DFT results

## Sc2InS (space group P63/mmc)
DFT-r2SCAN results
bulk modulus: 82 GPa

## BaCdS₂ (space group Pnma)
DFT-r2SCAN results
energy of formation: -1.6 eV per atom

## Cd₂Sr (space group P6/mmm)
r²SCAN+rVV10 results
volume: 29 Å³ per atom
expt.: Cd2Sr (Imma): volume = 28.46 Å³/atom (diffraction)

## Cu4Al (space group P213)
DFT-r2SCAN results
density: 7.66 g/cm³
energy above competing phases: 39 meV/atom
cohesive energy: 3.96 eV/atom
states at Fermi level: 0.26 per eV per atom

## Cr₂₂Mo₃Ni₅₀ (space group P1)
DFT-r2SCAN results
volume: 11 Å³ per atom

## InSiTe3 (space group P-31m), Na on In's site
the study of a defect in DD-RSH-CAM (with r²SCAN+rVV10's lattice and size correction) results
defect's deepest level by DD-RSH-CAM, from the nearer band edge: 0.41 eV

## Co₄CuTi₃ (space group P4/mmm)
DFT-r2SCAN results
remark: the magnetic order is undecided
largest atomic moment: 1.38 μB
magnetisation: 0.18 T
size of the spin polarisation at Fermi level: 57 %
lead of parallel spins over the best other order: -42 meV per magnetic atom

## Co₄Ge₂Hf (space group P4₂/mnm)
DFT-r2SCAN results
density: 10.01 g/cm³
energy above competing phases: 75 meV/atom
cohesive energy: 4.96 eV/atom
states at Fermi level: 0.57 per eV per atom

## Al₃La₂Pd₄ (space group Cmce)
DFT-PBEsol results
shear modulus: 34 GPa
Young's modulus: 92 GPa

## MgPdAl (space group Amm2), neutral Al vacancy
DFT-r2SCAN results
change of the net moment by a vacancy: 0.00 μB

## CaPd2Al3 (space group P6/mmm), (20-21) surface
DFT-r2SCAN results
work function: 3.9 eV

## In5Sn2Bi5 (space group C2/m), (31-3) surface
RPBE results
remark: on (31−3), C nearest to In, O to In and Sn
energy of CO2's fragments side by side in RPBE: 1.17 eV